{"formula": "Hf4IrAu", "sg": "No. 123", "case": "[001] axis strained uniaxially by +3%", "xc": "HSE06", "remark": "doubtful", "strain-induced change in total energy [meV per atom]": 5.707}
{"formula": "In2Ga2AlSb5", "sg": "I-4m2", "xc": "r2SCAN+rVV10", "ΔHf [eV/atom]": -0.2}
{"formula": "ordered AlP0.6As0.4", "sg": "No. 160", "case": "(0001) in-plane biaxial strain of -2.4%", "xc": "GFN1-xTB (tight binding)", "mean atomic volume [A^3/atom]": 21}
{"formula": "In4AlPBi4", "sg": "I-4m2", "xc": "PBEsol", "C33 [GPa]": 56.59, "C44 [GPa]": 21.76, "VRH Poisson's ratio": 0.320, "aggregate compressional wave velocity VP [km/s]": 3.110, "polycrystalline transverse sound velocity [km/s]": 1.600, "ΘD (elastic) [K]": 164.8}
{"formula": "MoIn4", "sg": "Im-3m", "xc": "TM", "electronic DOS in a window of about ±0.2 eV centered on the Fermi energy [states/eV per atom]": 0.090}
{"formula": "Ti2TaZn", "sg": "No. 123", "xc": "WC", "electronic DOS in a window of about ±0.2 eV centered on the Fermi energy [states/eV per atom]": 1.311, "average band velocity magnitude at EF [10⁵ m/s]": 2.906}
{"formula": "antiperovskite Sr3PbO", "sg": "Pm-3m", "case": "+2% biaxial strain in the (110) plane", "xc": "vdW-DF2", "mean atomic volume [A^3/atom]": 30, "measured": "unstrained Sr3PbO (Pm-3m): volume 27.32 Å³/atom (diffraction)"}
{"formula": "Sc2AlN3", "sg": "No. 139", "case": "[001] axis strained uniaxially by +2.25%", "xc": "SCAN", "mean atomic volume [A^3/atom]": 11}